First-principles data

Compound	Space group	System	experiment	Method	V/N [Å^3/atom]
Fe6SbSi	P4/mmm	-	-	SOGGA11	12.8
KHI2	I4/mcm	-	-	r2SCAN+D3(BJ)	33.5
lead metatantalate	P4/mmm	+1.5% uniaxial strain along [001]	-	SevenNet-l3i5+D3(BJ) (machine-learned potential)	14.2
Sr4Au2N	I4/mmm	-	-	PET-OMat-S (machine-learned potential)	30.2
Ag4TiTe3S	Cm	-	-	HSE06	28.0
AgCu2PSe4	I-42m	-	-	r2SCAN	21.8
LuOH	R-3m	-	-	HSE06	11.8
fluorite cadmium fluoride	-	-1.5% uniaxial strain along [111]	unstrained CdF2 (Fm-3m): volume = 13.03 Å³/atom (diffraction)	rev-vdW-DF2	13.3
MoPt2-type WPt2	-	+2% biaxial strain in the (001) plane	-	HSE12	15.4
Ga4SnAs2Se	I-42m	-	-	r2SCAN0	24.3
Ta2WMo	Fm-3m	-	-	LDA+SOC	16.1
Au2SnS3	Cc	-	-	HISS+SOC	25.5
MnRh2In	R-3m	-	-	rMS-RPBEl	15.3
Ba3Ca	P4/mmm	-	-	LDA	49.5
In4Al3As2Sb5	R3m	+1% uniaxial strain along [0001]	-	PBEsol	30.5
LuCoC2	Amm2	-	-	r2SCAN	11.3
HgZnCdSe3	Cc	-2% uniaxial strain along [010]	-	r2SCAN+D3(BJ)-ATM	26.3
Ga4Al2N4SbP	Cm	-	-	PET-OMat-S (machine-learned potential)	15.0
Ba2CaLaSb2	P-4m2	-	-	HISS	38.7
MgSnAs2	Pna21	-	-	r2SCAN+D3(BJ)	27.2
In3Al2P4Sb	R3m	-	-	r2SCAN+rVV10	25.0
Ni2SnSb	P-6m2	+1.2% biaxial strain in the (0001) plane	-	MACE-MPA-0 (machine-learned potential)	17.9
AuCuAl2Te4	I-42m	-	-	PET-OMAD-S+D3(BJ) (machine-learned potential)	27.3
Nb2Mo3	R-3m	at 2 GPa	-	PET-OMAD-S (machine-learned potential)	16.0
EuAgSF	P4/nmm	-	-	HSE06	18.9
cubic barium stannate	Pm-3m	-	volume = 13.87 Å³/atom (diffraction)	LDA	13.9
HfWN2	P-6m2	-	-	PET-OMAD-S (machine-learned potential)	12.4
Cd4MgSeTe4	I-4m2	-	-	HSE06	33.7
In2Ga2AsSb3	Pmm2	-	-	LDA	29.2
Y2ZrP3	I4/mmm	+0.5% biaxial strain in the (001) plane	-	N12	19.9
4H-germanium	P63/mmc	+1.2% biaxial strain in the (11-20) plane	unstrained Ge (Fd-3m): volume = 22.64 Å³/atom (298 K, diffraction)	SCAN	23.4
LuZrSbO6	P312	-	-	SevenNet-0 (machine-learned potential)	13.2